Calculated properties

[PBEsol] rhombohedral Sb (R-3m): temperature of fusion (T_fus) = 755.7 K; vs experimental value: melting point 904 K (CRC Handbook value)
[GFN1-xTB (tight binding)] graphite (C) (P63/mmc), +0.5% biaxial strain in the (0001) plane (remark: without LO-TO splitting): maximum zone-center phonon frequency (no LO-TO splitting) = 1474 cm⁻¹; vs experimental value: unstrained C (graphite, P63/mmc): highest zone-centre phonon 1588 cm⁻¹ (E2u intralayer mode, IR active, infrared reflectance)
[PBE] BiNb2SbS4 (P-3m1), +0.5% isotropic strain within the (0001) plane: electronic DOS in a window of about ±0.2 eV centered on the Fermi energy = 0.231 states/eV per atom, strain energy per atom = 0.533 meV atom⁻¹, average in-plane normal stress (+ tensile, − compressive) = 0.959 GPa
[rev-vdW-DF2] B2NP (P-6m2): a-axis length = 2.921 Å, lattice constant c = 6.594 Å, density = 2.269 g/cc, average nearest-neighbor distance = 1.687 Å
[PET-OMat-S (machine-learned potential)] Pd3Ge2 (P-6m2): ΔE_f = -0.33 eV/atom
[PET-OMat-S (machine-learned potential)] AgCuAl3 (P3m1): ΔE_f = -0.06 eV/atom
[HSE06] TaNb2BiO10 (Amm2): calculated minimum vertical band gap = 3.033 eV
[LAK] fcc Ti, biaxially strained by +3% in the (110) plane, cell otherwise fixed: calculated E_g = 0.00 eV; vs experimental value: unstrained Ti (P63/mmc): band gap 0 eV (a metal, no gap)
[PBEsol] Cu2CdSnO4 (P-3m1), -0.75% isotropic strain within the (0001) plane (remark: doubtful: the average over energy may be far from the value at the Fermi level itself, and can even change the other way): electronic DOS in a window of about ±0.2 eV centered on the Fermi energy = 0.428 states/eV per atom
[PBE+D3(BJ)] ReSeTe (P-3m1): lowest zone-center optical phonon frequency (negative if imaginary) = 20.40 cm⁻¹
[LDA] WS3 (P6/mmm): electronic DOS in a window of about ±0.4 eV centered on the Fermi energy = 0.564 states/eV per atom
[HSE06] ordered InP0.875As0.125 (Fmm2): calculated minimum vertical band gap = 1.335 eV
[PBEsol] MgZn4O5 (C2/m), -0.5% biaxial strain in the (001) plane: static ε_r = 21.8
[PBEsol] Sc2SnSiO7 (Cm): density = 4.090 g/cc, average nearest-neighbor distance = 1.823 Å, a-axis length = 6.486 Å, unit cell dimension b = 8.738 Å, lattice constant c = 5.103 Å, β angle of the conventional unit cell = 101.8 deg
[PBE] AgLiNb2O6 (R3) (remark: doubtful: it includes the strain energy of another functional's geometry): ΔE_f = -2.17 eV/atom
[PBEsol] Hf2Ta3V2C7 (R3m), -1.2% isotropic strain within the (0001) plane: a-axis length = 3.091 Å, lattice constant c = 53.34 Å, density = 12.25 g/cc, average nearest-neighbor distance = 2.170 Å, shortest Hf–X distance (X in the first shell) = 2.235 Å, largest Hf–ligand distance in the first coordination shell = 2.272 Å
[LDA] Ga2Al3BN6 (Cm): m_h* (harmonic average over directions) = 0.698 mₑ
[PBEsol] Li4TiO4 (Cmcm), shear strain of +2.25% between the [001] and [010] directions: strain energy per atom = 0.733 meV atom⁻¹, τ = 1.057 GPa
[PBEsol] Pb2HfTiO6 (Pmm2), -0.5% biaxial strain in the (001) plane: a-axis length = 3.993 Å, unit cell dimension b = 7.891 Å, lattice constant c = 4.244 Å, density = 9.149 g/cc, average nearest-neighbor distance = 2.033 Å, shortest O–X distance (X in the first shell) = 1.761 Å
[LDA] MgZnO2 (P3m1): static ε_r = 7.2
[PBE+D3(BJ)] PtS2 (P-3m1), +1.6% strain along [1-100], no Poisson relaxation (remark: without LO-TO splitting): maximum zone-center phonon frequency (no LO-TO splitting) = 327 cm⁻¹; vs experimental value: PtS2 (P-3m1): highest zone-centre phonon 343 cm⁻¹ (film, Raman)
[PBE] Na2PbSnO4 (P-6m2), 5 GPa: volume per atom = 15.5 Å^3/atom
[RPBE] HfVN2 (P-6m2): electronic DOS in a window of about ±0.2 eV centered on the Fermi energy = 0.424 states/eV per atom
[PBEsol] In4GaSb3As2 (Imm2): volume per atom = 30.6 Å^3/atom
[PBEsol] ordered GeS0.5Se0.5, 2D slab: electron affinity = 3.37 eV
[PBE] In3P2Sb (I-4m2): C44 = 32.12 GPa, Poisson's ratio (Voigt–Reuss–Hill average) = 0.285, calculated Vickers hardness (empirical relation) = 3.798 GPa, polycrystalline longitudinal sound velocity = 4.110 km/s, transverse elastic wave velocity in the polycrystal = 2.253 km/s, Debye temperature from elastic constants = 242.0 K
[PBEsol] ReSTe (P-6m2): magnetic moment per atom = 0.00 μB per atom
[LAK] Sn2WSiO8 (R3m): m_h* (harmonic average over directions) = 3.122 mₑ
[HSE06@PBE] ordered Cd0.25Zn0.75Se0.75Te0.25 (Cm), uniaxially strained by -1.2% along [010]: calculated E_g = 1.14 eV
[HSE06@PBE] ordered W0.5Mo0.5Se1.25Te0.75 (P3m1): calculated minimum vertical band gap = 1.638 eV
[PBEsol] SrYIr4C4 (F222): largest Ir–ligand distance in the first coordination shell = 2.191 Å
[HSE06@PBE] CaO2 (I4/mmm), cell parameters taken from SrO2: calculated E_g = 4.68 eV